First-principles data

When Ti2PoSe6 (C2/m) is calculated with r2SCAN+rVV10, the mean atomic volume is 25 Å3/atom. We ran r2SCAN+rVV10 on 3R-TaSe₂ (R3m, #160) and found that its mean atomic volume is 22 Å3/atom. As measured, TaSe2 (P63/mmc) has a volume of 21.58 Å³/atom (diffraction). When the neutral Cu vacancy in Cu₈Ge (I4/mmm, #139) (Wyckoff position 8h (0.33, 0.33, 0), in the Cu-rich limit) is calculated with r2SCAN, the energy of formation is 0.7 eV. When Mn on the Bi site in Bi₂Ba₂O₇ (Imma, #74) (at (0, 0, 0.5) on the 4b Wyckoff position) is calculated with r2SCAN with HSE06 band edges (remark: further charges may be stable), the zero-phonon line energy E_ZPL for capture of an electron by the defect with charge +2 is 0.87 eV, the reorganization energy for electron capture by the q = +2 defect is 0.47 eV, the mean phonon energy of the q → q − 1 electron-capture transition with q = +2 is 49 meV, the S (Huang–Rhys, lower bound) for e⁻ capture at q = +2 is 9.5 and the configuration-coordinate crossing-point barrier for electron capture by the +2 charge state is 0.09 eV. When the (001) face of NbCaO₄ (P1̄, #2) (outermost layer 2 O, subsurface Ca) is calculated with r2SCAN, the outward displacement of the outermost O atoms relative to the slab centre is -0.06 Å. We ran r2SCAN+U on the (011̄2) face of RuNiF₆ (R3̄, #148) (outermost layer half a plane of F, subsurface 2 F, NiRu, 2 F, 2 F and 2 F) and found that its outward displacement of the outermost F atoms relative to the slab centre is 0.00 Å. We ran r2SCAN with HSE06 band edges on As on Ge's site in Ge(SeO3)2 (Pa-3) and found that its photoluminescence linewidth at 300 K for recombination of a valence-band hole with the defect in charge state -1 is 0.69 eV. We ran r2SCAN on the (01-11) surface of Li3HoSb2 (P-3m1) (ending in Li over Li and Sb) and found that its workfunction is 2.3 eV. We ran r2SCAN on the (001) face of CrO₂ (Pnma, #62) (outermost layer 2 O, subsurface Cr) and found that its outward displacement of the outermost O atoms relative to the slab centre is -0.06 Å. When the (101̄0) face of Al₂Pd₃Sr (P6/mmm, #191) (outermost layer half a plane of SrPd, subsurface Al) is calculated with r2SCAN, the outward displacement of the outermost Sr atoms relative to the slab centre is -0.20 Å and the outward displacement of the outermost Pd atoms relative to the slab centre is -0.14 Å. We ran r2SCAN on the (100) face of SnF₄ (I4₁/amd, #141) (outermost layer F, subsurface SnF₂) and found that its computed energy gap at the surface is 3.94 eV. We ran r2SCAN on the (100) face of MoP₂ (Cmc2₁, #36) (outermost layer MoP₂, subsurface MoP₂) and found that its surface energy σ is 2.4 J/m2. When the (001) surface of CsCd4As3 (P4/mmm) (ending in half a plane of Cs over As, from the bulk band edges) is calculated with r2SCAN+rVV10, the VBM depth below vacuum is 2.0 eV. When dilute O on the N site in Ti₄CN₃ (Pm3̄m, #221) is calculated with r2SCAN (remark: with a chemical potential of -2.98 eV for the replaced atom), the E_sol relative to the pure solute element is -4.74 eV. When Pm on Cu's site in Cu2Ga2Se3S (C2) (in the growth that favours it most) is calculated with r2SCAN with HSE06 band edges (remark: further charges may be stable), the E_form (EF at midgap) is 2.76 eV. When ZrNBr (Pmmn, #59) is calculated with HSE06, the computed electronic band gap of a single layer is 2.91 eV. We ran r2SCAN on Mn₂Ti₄N (Fd3̄m, #227) and found that its μ_0M_s is 0.32 T and its spin polarisation P(EF) is 1 %. When the (201) face of AlCo₂U₂ (P4/mbm, #127) (outermost layer Co, subsurface U) is calculated with r2SCAN, the surface energy σ is 1.4 J/m2. When La on Hf's site next to Sc on Hf's site in HfO2 (Pca21) is calculated with HSE06 (remark: the host may rearrange around La_Hf–Sc_Hf(+1); the host may rearrange around La_Hf–Sc_Hf(0)), the (+/0) charge transition level above the VBM is 0.52 eV and the (+/0) charge transition level below the CBM is 5.57 eV. When Li on the Zn site in AlInZnO₄ (Cmcm, #63) is calculated with r2SCAN with HSE06 band edges (remark: further charges may be stable), the zero-phonon line energy E_ZPL for capture of an electron by the defect with charge 0 is 2.03 eV, the reorganization energy for electron capture by the q = 0 defect is 1.13 eV, the mean phonon energy of the q → q − 1 electron-capture transition with q = 0 is 59 meV, the S (Huang–Rhys, lower bound) for e⁻ capture at q = 0 is 19.1, the configuration-coordinate crossing-point barrier for electron capture by the 0 charge state is 0.18 eV and the PL peak position for radiative electron capture by the 0 charge state is 0.89 eV. We ran DD-RSH-CAM on interstitial Lu in SrLu2O4 (Pnma) and found that its (3+/+) charge transition level above the VBM is 5.53 eV, its (3+/+) charge transition level below the CBM is 1.25 eV, its (+/0) charge transition level above the VBM is 5.71 eV and its (+/0) charge transition level below the CBM is 1.07 eV. When Y on Sc's site in YScO3 (P63cm) (in the growth that favours it most) is calculated with r2SCAN with HSE06 band edges (remark: further charges may be stable), the E_form (EF at midgap) is 0.42 eV. We ran HSE06 on Zr on the Pr site in Pr₂(HPO₃)₃·H₂O (P2₁/c, #14) (4e site (0.09, 0.21, 0.46)) (remark: 4f levels left out) and found that its (+/0) charge transition level above the VBM is 4.95 eV, its (+/0) charge transition level below the CBM is 2.48 eV, its (0/−) charge transition level above the VBM is 6.57 eV and its (0/−) charge transition level below the CBM is 0.86 eV. When the (011) face of α-Nb₂CuO₆ (outermost layer O, subsurface O and O, from the bulk band edges) is calculated with r2SCAN, the conduction band minimum below the vacuum level is 5.2 eV.